First-principles data

DFT-PBE predicts that trigonal Fe2 Ni3 (space group P-3m1, trigonal) (-3% biaxial strain in the (0001) plane) (remark: doubtful: the run may have ended in a false, metastable or unconverged electronic or spin state) has a mean density of states in a window of roughly ±0.2 eV centred on E_F of 1.228 states/eV per atom, a spin polarization near E_F of -32.46 %, a largest atomic spin magnetic moment of 2.402 Bohr magnetons, a strain energy E_s of 34.09 meV/atom and a mean biaxial stress (tension positive) of -11.38 GPa. DFT-r2SCAN predicts that cubic Sc1 Zr3 (space group Pm-3m, cubic) (on the lattice of CeZr3) (remark: doubtful) has a N(E_F) of 1.672 states/eV per atom. MACE-MPA-0+D3(BJ) (machine-learned potential) predicts that trigonal Hg3 Mg1 S6 Zn2 (space group P3m1, trigonal) (-0.75% uniaxial strain along [0001]) has a cell volume per atom of 23.1 Å^3/atom. In the lab, InN (P63mc) shows a volume of 15.39 Å³/atom (diffraction). CHGNet 0.3.0 (machine-learned potential) gives wurtzite InN (space group P63mc) a cell volume per atom of 16.1 Å^3/atom. Measurements on unstrained C1 Si1 (phase not stated) find an electron mass of 0.6 m_e (mean value). rev-vdW-DF2 predicts that hexagonal C1 Si1 (space group P-6m2, hexagonal) (+1% uniaxial strain along [1-100]) has an effective mass of electrons of 0.38 mₑ. DFT-PBE gives trigonal Ag5 F6 Li1 (space group P-3m1, trigonal) (-3% biaxial strain in the (0001) plane, other dimensions held) a mean NN distance of 2.359 Å, a shortest Ag–neighbor distance in the first coordination shell of 2.459 Å and a longest Ag–neighbour distance in the first coordination sphere of 2.489 Å. PET-MAD-S 1.6 (machine-learned potential) predicts that trigonal ordered Ga0.5Al0.5N (space group P3m1, trigonal) (+2% biaxial strain in the (0001) plane, other dimensions held) has a strain energy E_s of 12.64 meV/atom and a mean biaxial stress (tension positive) of 8.927 GPa. PET-OMat-S (machine-learned potential) predicts that Nb2WRuO8 (space group Cmm2) (+2% biaxial strain in the (001) plane, other dimensions held) has a strain energy E_s of 14.32 meV/atom and a mean biaxial stress (tension positive) of 9.148 GPa.